Simulation summary

Compound  Symmetry  Case  experiment  Method  Remark  Result
As1 In2 Sb1  #99  -  -  DFT (LDA)  -  frequency of the lowest Γ-point optical mode (negative values denote imaginary frequencies) 41.33 cm^-1
Hf2SSe3  -  sheet, +1.5% biaxial strain in its plane  -  DFT-PBEsol  -  electron affinity (EA) 5.10 eV
Ge1 O8 Sn3  #65  -  -  rigid-ion Morse (force field)  -  V/N 11.3 Å³ per atom
O4 Pt1 W1  #65  -  -  SevenNet-0 (machine-learned potential)  doubtful: it relaxed to a cell whose proportions differ from the given one's by over 8%  frequency of the lowest Γ-point optical mode (negative values denote imaginary frequencies) 99.06 cm^-1
Co4 Hf1 Si4 Zr1  #123  [110] axis strained uniaxially by +3.6%  -  DFT-r2SCAN  -  V/N 13.4 Å³ per atom
As1 B2 Ga1 N2  #8  (001) biaxial strain, ε = +2.4%  -  PBE0@PBE  -  computed direct gap Eg,dir 2.513 eV
Cr1 Nb1 S4  -  two-dimensional structure  -  HSE03  not the ground state  computed bandgap 0.00 eV
InGaBiBr  P63mc  -  -  PBE+D3(BJ)  -  V/N 33.2 Å³ per atom
rhombohedral Al4C3  R-3m  +3.6% biaxial strain in the (11-20) plane  -  DFT-r2SCAN  doubtful  CBM effective mass 0.33 m_e
gamma-P₃N₅  -  biaxially strained by -3.6% in the (001) plane, cell otherwise fixed  -  PBE+D3(BJ)  -  reciprocal of the direction-averaged inverse hole effective mass 0.998 m_e
O8 Ti3 W1  #21  biaxially strained by +3% in the (010) plane, cell otherwise fixed  -  PW91  doubtful: the average over energy may be far from the value at the Fermi level itself, and can even change the other way  mean density of states in a window of roughly ±0.4 eV centred on EF 0.485 states/eV per atom; spin polarization P close to the Fermi level 48.39 %
AlBAs2  Pmma  -  -  DFT (LDA)  doubtful  mean density of states in a window of roughly ±0.2 eV centred on EF 0.052 states/eV per atom
As5 Ga1 In4  #44  -  -  PET-OMAD-S (machine-learned potential)  -  Debye characteristic temperature from elastic data 240.6 K
Be3 S4 Se2 Zn3  #8  +1% strain along the [001] axis, no transverse cell relaxation  -  DFT-PBEsol  -  reciprocal of the direction-averaged inverse hole effective mass 0.401 m_e
Au  #225  -  shear modulus 27 GPa, Young's modulus 80 GPa (fcc, 298 K), C11 192.44 GPa (single crystal, 296.5 K), C12 157 GPa (fcc)  BLYP  -  mean density of states in a window of roughly ±0.2 eV centred on EF 0.305 states/eV per atom; Fermi velocity averaged over the Fermi surface 13.11 10⁵ m/s; isotropic shear modulus μ (Hill approximation) 7.20 GPa; VRH-averaged elastic modulus E 21.11 GPa; C11 111.0 GPa; C12 100.2 GPa
δ-WN  -  -  volume 10.23 Å³/atom (diffraction)  PW91  -  V/N 10.4 Å³ per atom